Simulation summary

crystal, symmetry, case, functional, remark, result, measured
FeCo2Sn3, Cmmm, under uniaxial strain of +1% in the [100] direction, DFT (PBEsol), -, V/N 16.7 Å³ per atom, -
CuAlTi2O6, R3, +2.4% biaxial strain parallel to (0001), DFT (PBEsol), -, lowest optical-branch frequency at the BZ center (negative for an imaginary mode) 74.38 cm⁻¹, -
ordered CsSn0.5Ge0.5Cl3, Pm, -, DFT (PBEsol), -, formation energy from the elements -1.45 eV per atom, -
ordered In0.25Ga0.75P, R3m, under uniaxial strain of +1.2% in the [1-100] direction, DFT (PBE), -, average electron effective mass 0.08 m₀, -
LaFe2Ge2, I4/mmm, -, DFT-LDA, doubtful: it includes the strain energy of another functional's geometry, formation energy from the elements -0.54 eV per atom, -
PtSTe, F-43m, -, DFT (PBEsol), -, "volumetric mass density 7.953 g/cm³; ⟨dNN⟩ 2.485 Å; lattice parameter a 10.58 Å; ⟨dNN⟩ (Pt site, 3-fold coordination) 2.398 Å", -
ordered Hf0.5Ti0.5O2, I-4m2, applied [110]–[001] shear of +2.25%, rSCAN, doubtful, harmonic mean of the directional hole effective masses 2.574 m₀, -
ordered In0.5Al0.5Sb, P3m1, -, r2SCAN meta-GGA, -, vt (polycrystal) 2.315 km/s; Debye temperature ΘD from the average sound velocity 241.0 K, -
SiSn, R-3m, +1% biaxial strain in the (11-20) plane, DFT (PBE), -, V/N 28.5 Å³ per atom, -
cubic SrVO3, Pm-3m, spins alternating (001) planes, DFT (PBE), -, V/N 11.5 Å³ per atom, SrVO3 (Pm-3m): volume = 11.32 Å³/atom (diffraction)
Fe2CoPt, Amm2, under uniaxial strain of +1.5% in the [001] direction, DFT (PBE), -, net magnetization 1.89 μB/atom, -
GeTiO4, P-3m1, "25% unlike-species pairs, P-3m1 ordering", SevenNet-0 (machine-learned potential), -, V/N 23.0 Å³ per atom, -
alpha-berlinite (AlPO4), -, -, mBJ, -, calculated energy gap 8.34 eV, AlPO4 (phase not stated): optical gap = 8.1 eV
ScBi2AlO6, R3, -, vdW-DF-C09, -, formation energy from the elements -2.31 eV per atom, -
Ti3Nb2C2N3, Imm2, -, MACE-MPA-0 (machine-learned potential), -, V/N 10.3 Å³ per atom, -
GeSi5C6, P3m1, +3% uniaxial strain along [11-20], GLLB-SC, -, average electron effective mass 0.43 m₀, -
cubic LaAlO3, Pm-3m, -2% biaxial strain parallel to (111), r2SCAN meta-GGA, -, average electron effective mass 0.54 m₀, -
Hf2TaNi2Si3, Cm, "under biaxial strain of -2.4% in the (001) plane, other dimensions fixed", DFT (PBE), -, DOS within ~0.4 eV of EF 0.418 states/eV per atom, -
HfVTi2O8, Cmmm, under uniaxial strain of +0.8% in the [100] direction, vdW-DF-C09, doubtful, DOS within ~0.4 eV of EF 0.274 states/eV per atom; spin polarization near EF 90.49 %, -
HfTiMoN3, I4mm, -, MACE-MPA-0 (machine-learned potential), -, bulk elastic modulus 273 GPa, -
Sc2InN3, P-3m1, +1% biaxial strain parallel to (10-10), PET-OMAD-S (machine-learned potential), -, strain energy Es 2.790 meV atom⁻¹; average in-plane stress (tensile positive) 3.820 GPa, -
MoFeNi2, Pmmm, -, DFT (PBEsol), -, DOS within ~0.4 eV of EF 0.986 states/eV per atom; maximum atom-resolved spin moment 2.256 Bohr magnetons, -
Sr2TiNbO6, P4/mmm, -, SevenNet-0 (machine-learned potential), -, VRH shear modulus G 79.05 GPa; Young's modulus (Voigt–Reuss–Hill average) 204.5 GPa; C11 302.4 GPa; C12 97.48 GPa; C13 99.49 GPa; C33 287.6 GPa, -
Pb2LaIrO6, R-3, -, TPSS, -, net magnetization 0.00 μB/atom, -
Sn2SSe, R-3m, -, DFT (PBEsol), -, V/N 25.0 Å³ per atom, -
ZrNbN2, P-6m2, -0.5% biaxial strain parallel to (0001), DFT (PBEsol), -, V/N 11.0 Å³ per atom, -
Al2O3, R3m, -3% biaxial strain in the (0001) plane, DFT (PBEsol), -, harmonic mean of the directional hole effective masses 0.780 m₀; strain energy Es 32.14 meV atom⁻¹; average in-plane stress (tensile positive) -19.78 GPa, -
SrH4O3, Pmc21, "under biaxial strain of +1.6% in the (100) plane, other dimensions fixed", optB88-vdW, doubtful, harmonic mean of the directional hole effective masses 3.211 m₀, -
CoIn2F8, P21/c, -, PBE+U, -, net magnetization 0.27 μB/atom, -
PbSnSe2, R-3m, -, r2SCAN meta-GGA, -, V/N 28.2 Å³ per atom, -
CoZn5O6, Cm, -, DFT (PBE), not the ground state, lattice parameter a 12.01 Å; b-axis length 3.272 Å; lattice parameter c 7.762 Å; volumetric mass density 5.428 g/cm³; ⟨dNN⟩ 1.993 Å; conventional unit-cell parameter β 104.9 °, -
PtFeNi2, R3m, -, PET-OMat-S (machine-learned potential), -, lowest optical-branch frequency at the BZ center (negative for an imaginary mode) 71.06 cm⁻¹, -